[GGA-PBEsol] BiSeCl (space group Pnma): formation enthalpy = -0.67 eV per atom
[PBE+D3(BJ)] SnGeS2Se2 (space group Pm): atomic volume = 22.4 Å3/atom
[DFT-LDA] SiSSe, As on the Se site (As(Se)) in a sheet, 1/12 substitution: a-axis length = 3.330 Å, thickness t measured between outermost atomic centres = 2.860 Å, average distance from the dopant site to its 3 nearest neighbors = 2.419 Å, relative change in area per atom = -0.949 %
[HSE06@PBE] rock-salt CaO (space group Fm-3m), (110) surface, 13.3 Å film: computed direct gap Eg,dir = 3.654 eV; vs measured: bulk CaO (Fm-3m): smallest direct gap = 7.08 eV (assigned to Γ though others put the least direct gap at X, at an unstated temperature)
[GGA-PBEsol] PtPdAl2 (space group P4/mmm): computed band gap = 0.00 eV
[PET-OMAD-S (machine-learned potential)] TaWS2Se2 (space group P-6m2), Bi substituting for Ta, 1 in 4 (remark: doubtful: it includes the strain energy of another functional's geometry): ΔE_sub = 4.41 eV
[DFT-LDA] AlGa3Te2SeS, sheet (remark: doubtful): conduction band minimum below the vacuum level = 4.39 eV
[PET-OMAD-S (machine-learned potential)] MoGeSi (space group I4mm), (110) surface, 4.6 Å film: specific surface energy = 1.88 J m-2
[GGA-PBE] ScZrCu2Si4 (space group P4mm): density of states within about 0.4 eV of the Fermi energy = 0.452 states/eV per atom
[GGA-PBE] Ga5PAs4 (space group R3m), (11-20) surface, 8.1 Å film: conduction band minimum below the vacuum level = 3.92 eV
[GGA-PBEsol] WMoSi4(010) (space group Cmmm), 7.8 Å thin film: specific surface energy = 2.66 J m-2
[DFT-LDA] Al2NP(11-20) (space group P3m1), 5.2 Å thin film: ionization energy = 5.49 eV
[PBE+D3(BJ)] SrMg3 (space group P63/mmc) (remark: doubtful: it includes the strain energy of another functional's geometry): mixing enthalpy (reference states: Sr and Mg, both in space group P63/mmc) = -6.878 meV per atom
[GGA-PBEsol] InGaTe2 (space group R-3m), Zn on the In site (Zn(In)), 1/7 substitution: a-axis length = 4.212 Å, lattice constant c = 20.40 Å, average distance from the dopant site to its 6 nearest neighbors = 2.897 Å, change in average atomic volume = -1.899 %
[HSE06@PBE] Sr4H4BrCl3 (space group I4mm): computed band gap = 5.19 eV
[HSE06@PBE] NbN (space group I41md), (110) surface, 7.1 Å film: computed direct gap Eg,dir = 0.426 eV